Simulation summary

Formula	Symmetry	System	measured	Theory	Result
WC	P6₃mc	-	-	PET-MAD-S 1.6 (machine-learned potential)	C44 17.51 GPa
RbAlVO4	Cm	-	-	PBE+U	enthalpy of formation -2.74 eV per atom
Cr2O3	R-3c	at 10 GPa	Cr2O3 (R-3c) at ambient pressure: ordered moment 2.48 μB (for Cr, spherical neutron polarimetry)	rev-vdW-DF2	largest single-site spin moment (m_max) 2.556 μ_B
LaAlGa₂O₆	R3	at the lattice parameters of InAlGa₂O₆	-	DFT-r2SCAN	calculated Eg^dir 4.379 eV